ReAg (Cmmm); RPBE; electronic DOS in a window of about ±0.2 eV centered on the Fermi energy: 0.787 states/eV per atom; average Fermi velocity: 5.657 10⁵ m/s
WRuCuAl (Pmmm), at 2.5 GPa; r2SCAN; electronic DOS in a window of about ±0.2 eV centered on the Fermi energy: 0.410 states/eV per atom; average Fermi velocity: 5.565 10⁵ m/s
NiCu₅ (C2/m), -2.25% biaxial strain in the (001) plane, other dimensions held; PBE; electronic DOS in a window of about ±0.2 eV centered on the Fermi energy: 0.397 states/eV per atom
fcc Fe (Fm-3m); PBEsol (remark: not the ground state); electronic DOS in a window of about ±0.2 eV centered on the Fermi energy: 1.637 states/eV per atom; average Fermi velocity: 3.779 10⁵ m/s; near-EF spin polarization: -8.27 %; largest local magnetic moment (spin contribution): 0.422 μB [expt.: ordered moment 0.7 μB (γ, for Fe, neutron diffraction)]
LiAs (P4/mmm); revPBE; electronic DOS in a window of about ±0.2 eV centered on the Fermi energy: 0.273 states/eV per atom; free-carrier plasma energy averaged over all directions: 8.991 eV; in-plane Drude plasma frequency: 10.58 eV; c-axis Drude plasma frequency: 4.298 eV; ρ0λ averaged over transport directions: 8.910 10⁻¹⁶ Ω m²; resistivity–mean free path product in the basal plane: 6.800 10⁻¹⁶ Ω m²
Fe₂CoNi₂ (R3̄m); PBEsol; electronic DOS in a window of about ±0.2 eV centered on the Fermi energy: 1.146 states/eV per atom; near-EF spin polarization: -52.79 %; largest local magnetic moment (spin contribution): 2.388 μB
SnSi₄C (P3m1), -1.6% biaxial strain in the (0001) plane; LDA; electronic DOS in a window of about ±0.2 eV centered on the Fermi energy: 0.241 states/eV per atom
PtPdGeSi (P21/m); PBE; electronic DOS in a window of about ±0.2 eV centered on the Fermi energy: 0.284 states/eV per atom
rock-salt MnTe (Fm-3m); PBE (remark: not the ground state); electronic DOS in a window of about ±0.2 eV centered on the Fermi energy: 0.664 states/eV per atom; average Fermi velocity: 5.131 10⁵ m/s; near-EF spin polarization: -22.53 %; Voigt–Reuss–Hill shear modulus: 28.84 GPa; Young's modulus E in the Hill approximation: 70.81 GPa; c11: 99.50 GPa [expt.: MnTe (F-43m): Young's modulus 34 GPa (film, nanoindentation on the)]
MnNbO₂S₂ (Pm), at 8 GPa; rSCAN; electronic DOS in a window of about ±0.2 eV centered on the Fermi energy: 0.317 states/eV per atom; near-EF spin polarization: 35.27 %; largest local magnetic moment (spin contribution): 3.227 μB
Ce₂CoAgIn (Pmc2₁); PBE; electronic DOS in a window of about ±0.2 eV centered on the Fermi energy: 1.859 states/eV per atom; largest local magnetic moment (spin contribution): 0.136 μB
TiCo₂Be (Fm3̄m); r2SCAN (remark: doubtful); electronic DOS in a window of about ±0.2 eV centered on the Fermi energy: 0.102 states/eV per atom
Re3B (Cmcm); SCAN; electronic DOS in a window of about ±0.2 eV centered on the Fermi energy: 0.516 states/eV per atom
LiIn₃O₂ (R3̄m); LDA; electronic DOS in a window of about ±0.2 eV centered on the Fermi energy: 0.495 states/eV per atom; c11: 67.94 GPa; c12: 56.35 GPa; c13: 50.89 GPa; c33: 76.36 GPa; c44: 3.72 GPa
Bi₂RuFeO₆ (R3), +2.4% biaxial strain in the (0001) plane, other dimensions held; PBE (remark: not the ground state); electronic DOS in a window of about ±0.2 eV centered on the Fermi energy: 0.727 states/eV per atom; largest local magnetic moment (spin contribution): 3.452 μB; E_strained − E_unstrained: 14.27 meV/atom; average in-plane stress (tensile positive): 6.634 GPa
Ba₂FeTeO₆ (Fm3̄m); revPBE (remark: doubtful); electronic DOS in a window of about ±0.2 eV centered on the Fermi energy: 0.065 states/eV per atom; near-EF spin polarization: -48.13 %
HfTlAlBi₂ (P4̄m2); PBEsol; electronic DOS in a window of about ±0.2 eV centered on the Fermi energy: 0.694 states/eV per atom; c11: 54.04 GPa; c12: 23.76 GPa; c13: 18.30 GPa; c33: 59.58 GPa; c44: -4.20 GPa
AsSb (Cmc2₁); PW91 (remark: doubtful); electronic DOS in a window of about ±0.2 eV centered on the Fermi energy: 0.098 states/eV per atom
C54-titanium disilicide; MS2; electronic DOS in a window of about ±0.2 eV centered on the Fermi energy: 0.354 states/eV per atom
B11 ZrAg (P4/nmm); LAK; electronic DOS in a window of about ±0.2 eV centered on the Fermi energy: 0.565 states/eV per atom; average Fermi velocity: 4.595 10⁵ m/s
cobalt (Fm3̄m); PBEsol; electronic DOS in a window of about ±0.2 eV centered on the Fermi energy: 1.148 states/eV per atom; average Fermi velocity: 3.727 10⁵ m/s; near-EF spin polarization: -73.55 %; Voigt–Reuss–Hill shear modulus: 118.2 GPa; Young's modulus E in the Hill approximation: 306.0 GPa; c11: 341.8 GPa [expt.: Young's modulus 199.7 GPa (β (fcc), 298 K), C11 225 GPa (298 K); Co (P63/mmc): shear modulus 80 GPa (298 K)]
TiMoIr3Co3 (Pm); r2SCAN; electronic DOS in a window of about ±0.2 eV centered on the Fermi energy: 0.637 states/eV per atom
TiReTe₄ (P6̄m2), at 4 GPa; rev-vdW-DF2; electronic DOS in a window of about ±0.2 eV centered on the Fermi energy: 0.796 states/eV per atom
Fe₅Pt₂Ni₃ (P2/m), at 8 GPa; PBE; electronic DOS in a window of about ±0.2 eV centered on the Fermi energy: 0.625 states/eV per atom; near-EF spin polarization: -30.41 %; largest local magnetic moment (spin contribution): 2.648 μB
Ru₂FeNi (C2/m), +2.4% biaxial strain in the (001) plane; PBEsol; electronic DOS in a window of about ±0.2 eV centered on the Fermi energy: 1.225 states/eV per atom; average Fermi velocity: 3.376 10⁵ m/s; near-EF spin polarization: -9.07 %; largest local magnetic moment (spin contribution): 2.191 μB; E_strained − E_unstrained: 16.68 meV/atom; average in-plane stress (tensile positive): 8.932 GPa
TiPdAl₂ (Fm3̄m), at 4.5 GPa; r2SCAN; electronic DOS in a window of about ±0.2 eV centered on the Fermi energy: 0.527 states/eV per atom; average Fermi velocity: 4.035 10⁵ m/s; near-EF spin polarization: 56.46 %
Hf₂W₂NbN₅ (Cm); r2SCAN; electronic DOS in a window of about ±0.2 eV centered on the Fermi energy: 0.290 states/eV per atom
Li₂MgCd (P6₃/mmc); r2SCAN; electronic DOS in a window of about ±0.2 eV centered on the Fermi energy: 0.426 states/eV per atom
delta′-NbN (P63/mmc), -3% biaxial strain in the (10-10) plane; SCAN; electronic DOS in a window of about ±0.2 eV centered on the Fermi energy: 0.169 states/eV per atom; average Fermi velocity: 5.433 10⁵ m/s; E_strained − E_unstrained: 43.68 meV/atom; average in-plane stress (tensile positive): -22.89 GPa
TiTaSiGe (Pmmm), -3% biaxial strain in the (001) plane; vdW-DF-cx (remark: doubtful: the average over energy may be far from the value at the Fermi level itself, and can even change the other way); electronic DOS in a window of about ±0.2 eV centered on the Fermi energy: 0.514 states/eV per atom
PtNiSi₂ (Pmc2₁), at 15 GPa; PBEsol; electronic DOS in a window of about ±0.2 eV centered on the Fermi energy: 0.208 states/eV per atom
BaCrSTe (Pmm2); r2SCAN; electronic DOS in a window of about ±0.2 eV centered on the Fermi energy: 0.252 states/eV per atom; near-EF spin polarization: 100 %; largest local magnetic moment (spin contribution): 3.785 μB